Simulation summary

Crystal & Symmetry & System & Method & Remark & Result & expt. \\
\hline
MgCdZn2O4 & Cm & - & PBEsol & - & hole mass (harmonic mean over directions) 0.498 m_e; shear modulus (Hill average) 32.17 GPa; Young's modulus (Hill average) 88.90 GPa & - \\
Al4Hf2C5 & R-3m & neutral missing C atom (next to 6 Hf), 33-atom supercell, elemental reference states & SevenNet-l3i5 (machine-learned potential) & - & formation energy 1.44 eV & - \\
carbon (C) & Fmmm & two-dimensional (2D) nanosheet, 1 monolayer & LDA & - & work function 4.48 eV & C (graphene, P63/mmc): work function = 4.39 eV (monolayer, threshold X-PEEM) \\
Mg4PBr5 & P-62m & (10-10) surface, 20.4 Å film & PBE+D3(BJ) & - & ionization potential 5.50 eV & - \\
vanadium dioxide(R) & - & (100) facet, 6.8 Å thick & PBE & - & work function 5.59 eV & VO2 (P21/c): work function = 4.81 eV \\
Au3Cu(111) surface & Pm-3m & 6.9 Å thick & PW91 & - & density of states within about 0.2 eV of the Fermi level 0.428 states/eV per atom & - \\
GaScAl2N4 & Pm & - & GW (G0W0 from PBEsol) & - & theoretical band gap 4.03 eV & - \\
wurtzite magnesium telluride(10-10) surface & - & 7.9 Å thick & LDA & doubtful: it includes the strain energy of another functional's geometry & surface energy 0.38 J/m2 & - \\
BiSbSeTe2 & R3m & two-dimensional (2D) nanosheet, 3-layer stack & HSE06 & doubtful & ionization potential 5.20 eV & - \\
Tl6Al4Ga2S3Se9 & Cm & - & PBE+D3(BJ) & - & formation energy -0.37 eV/atom & - \\
Pt2Ni & - & (0001)-oriented film, ~13 Å thick ({111} of the parent cubic lattice), outermost Pt replaced by Rh & PBEsol & - & work function 5.24 eV & - \\
ZrSSe & P3m1 & sheet, 3 layers & r2SCAN+D3(BJ) & doubtful & electron affinity 5.14 eV & - \\
bcc tantalum(001) surface & - & 16.6 Å thick & PBE & - & theoretical band gap 0.00 eV & bulk Ta (Im-3m): band gap = 0 eV (a metal, no gap) \\
LaCo2GeSi(100) surface & I4mm & 8.0 Å thick & PBE & - & mean distance to the nearest neighbour 2.393 Å; distance between the film's outermost nuclei 6.406 Å; shortest distance between two atoms 2.196 Å & - \\
MgCd2Zn3O6 & - & (10-10)-oriented film, film thickness ca. 10 Å, Miller–Bravais indices {11-20} in the underlying hexagonal lattice & LDA & - & ionization potential 6.20 eV & - \\
SnGeSe2 & Pmc21 & - & LDA & - & formation energy -0.32 eV/atom & - \\
NiAs-type vanadium phosphide(10-10) surface & - & 10.9 Å thick & PBE & - & work function 4.80 eV & - \\
CoAgCu3 & Imm2 & (010) surface, 5.4 Å film & PBEsol & - & mean distance to the nearest neighbour 2.500 Å; distance between the film's outermost nuclei 3.820 Å; shortest distance between two atoms 2.457 Å & - \\
W2NbCrN4 & P3m1 & S replacing N (site 6 of 8), 12.5% S doping & r2SCAN & - & density of states within about 0.4 eV of the Fermi level 0.510 states/eV per atom & - \\
GeSiO4(100) surface & Pmn21 & 5.6 Å thick & HSE06@PBE & - & electron affinity 4.80 eV & - \\
Si4GeC3 & P-43m & - & rSCAN & doubtful & density of states within about 0.4 eV of the Fermi level 0.087 states/eV per atom & - \\
AlGaN2 & R-3m & - & PET-OMat-S (machine-learned potential) & - & bulk modulus 214 GPa & - \\
HfSn3O8 & C2/m & N replacing O (site 3 of 3), 4.17% N doping & PBE & - & theoretical widest gap near the Fermi level 1.052 eV; theoretical gap between filled and empty levels 1.052 eV & - \\
AgCdIn & Fmmm & (110) surface, 7.0 Å film & LDA & doubtful & density of states within about 0.2 eV of the Fermi level 0.464 states/eV per atom & - \\